Calculated properties

Zr₄Ni₄GaGe₂As (#121); r²SCAN; ΔH_f -0.86 eV atom⁻¹
K3V5O14 (P-1); r2SCAN+rVV10; ΔH_f -2.55 eV atom⁻¹
Hf₄InGaC₂ (#160); r²SCAN; ΔH_f -0.75 eV atom⁻¹
CaMn4O5 (I4/m); r2SCAN+U; ΔH_f -2.22 eV atom⁻¹
AgZn₂AlO₄ (#121); HSE06; ΔH_f -1.71 eV atom⁻¹
PClF₄ (#63); r2SCAN+rVV10; ΔH_f -2.41 eV atom⁻¹
Hg2WO4 (P21/c); HSE06; ΔH_f -1.35 eV atom⁻¹ [lab value: Hg2WO4 (phase not stated): formation enthalpy = -958 kJ/mol (298 K)]
SrNd₂B₁₅H₂ (#123); r²SCAN; ΔH_f -0.53 eV atom⁻¹
Bi₄Si₃O₁₂ (#220); r²SCAN; ΔH_f -2.18 eV atom⁻¹
Mg₃TiNi₈Ge₄ (#221); r²SCAN; ΔH_f -0.32 eV atom⁻¹
TlCu₂TaTe₄ (#5); r2SCAN+rVV10; ΔH_f -0.28 eV atom⁻¹
TiRuP (#189); r2SCAN+rVV10; ΔH_f -1.11 eV atom⁻¹
NaMoO₂ (#2); r²SCAN; ΔH_f -1.95 eV atom⁻¹
ScBi (#194); r²SCAN; ΔH_f -0.85 eV atom⁻¹
RhPO₄ (#63); r²SCAN; ΔH_f -1.71 eV atom⁻¹
BaO₂ (#58); r²SCAN; ΔH_f -2.02 eV atom⁻¹ [lab value: BaO2 (I4/mmm): formation enthalpy = -634.2 kJ/mol, or -2.191 eV/atom (298 K, Kubaschewski thermochemical tables)]
YTh₂H₆ (#65); r²SCAN; ΔH_f -0.66 eV atom⁻¹
Sc2Sb (P4/nmm); r²SCAN; ΔH_f -0.90 eV atom⁻¹
SmY₂Ta₃O₁₂ (#15); r²SCAN; ΔH_f -3.55 eV atom⁻¹
γ′-V₂O₅ (#62); r2SCAN+U; ΔH_f -2.28 eV atom⁻¹ [lab value: V2O5 (Pmmn): formation enthalpy = -1550 kJ/mol (298 K, Kubaschewski thermochemical tables)]
Sr₂OBr₂ (#72); r²SCAN; ΔH_f -2.68 eV atom⁻¹
Pt₃In₂Sb (#15); r2SCAN+rVV10; ΔH_f -0.58 eV atom⁻¹
Ba4CrHfMo2O12 (R-3m); r²SCAN; ΔH_f -2.92 eV atom⁻¹
Ag3TaSe4 (P-43m); r2SCANh; ΔH_f -0.54 eV atom⁻¹
MoHS (#160); r²SCAN; ΔH_f -0.15 eV atom⁻¹
half-Heusler ScNiSb (#216); r²SCAN; ΔH_f -0.99 eV atom⁻¹
In2Al3As5 (I-4m2); r2SCANh; ΔH_f -0.55 eV atom⁻¹
Cs₃NiO₂(O₂) (#14); r2SCAN+U; ΔH_f -1.17 eV atom⁻¹
Mg4Cd3ZnTe8 (P-4); r2SCAN+rVV10; ΔH_f -0.77 eV atom⁻¹
V₂CSb (#194); r²SCAN; ΔH_f -0.35 eV atom⁻¹
La2LuTh4N7 (P1); r²SCAN; ΔH_f -1.72 eV atom⁻¹
Bi₃W₄P₃S₈ (#143); r2SCAN+rVV10; ΔH_f -0.51 eV atom⁻¹